Compound; Symmetry; System; Functional; Incompressibility [GPa]; observed
tetragonal ZrSiS (zirconium silicon sulfide); P4/nmm, #129; -; OFR2; 138; bulk modulus = 141 GPa (tetragonal PbFCl-type, high-pressure synchrotron XRD)
hexagonal Cr2GaC (chromium gallium carbide); P6_3/mmc, #194; -; vdW-DF3-opt2; 180; bulk modulus = 188 GPa (powder, synchrotron XRD in a diamond anvil cell to 50 GPa)
rock-salt KBr; Fm-3m; on the r2SCAN+rVV10 structure; RPA; 18; bulk modulus = 15.1 GPa (rock salt, single crystal, from stiffness constants)
layered LCO; R-3m, #166; -; AM05, Reuss's bound, as under hydrostatic pressure; 147; bulk modulus = 149.2 GPa
V2GeC; P63/mmc; -; PBEsol, Reuss's bound at 300 K, on the crystal relaxed again in that; 192; bulk modulus = 165 GPa (MAX phase)
tetragonal zircon BiVO4; I41/amd; -; r2SCAN meta-GGA; 125; BiVO4 (C2/c): bulk modulus = 150 GPa
magnesite (MgCO3); R-3c; -; HSEsol, Reuss's bound, as under hydrostatic pressure; 115; bulk modulus = 107 GPa (calcite structure, powder, 300 K, high-pressure energy-dispersive XRD)
AlB2-type VB2; P6/mmm; -; revPBE+D3; 310; bulk modulus = 262 GPa (high-pressure X-ray diffraction)
rocksalt sodium bromide; -; -; HSEsol; 22; bulk modulus = 20.7 GPa (adiabatic)
RhAs3; Im-3; -; revTPSS; 126; bulk modulus = 130 GPa (skutterudite)
rocksalt yttrium antimonide; -; -; r2SCAN meta-GGA; 64; bulk modulus = 58 GPa
Rb2CuCl4; Cmce; -; MS2; 17; -